With r2SCAN+rVV10, we obtain for HgF (I4/mmm) (remark: doubtful) a calculated bandgap of 1.6 eV.
Experiment gives MoO3 (orthorhombic alpha, Pnma) a highest zone-centre phonon of 996 cm⁻¹ (300 K, micro-Raman). With DFT (PBEsol), we obtain for β′-MoO3 (remark: without LO-TO splitting) a maximum zone-center phonon frequency (no LO-TO splitting) of 1017 1/cm.
Calculations on Al2CO (I-42d, No. 122) with DFT (r2SCAN) yield a cell volume per atom of 11 A^3/atom.
With DD-PBE0, we obtain for Cd2STe (Pmn21) a calculated minimum direct energy gap of 1.267 eV.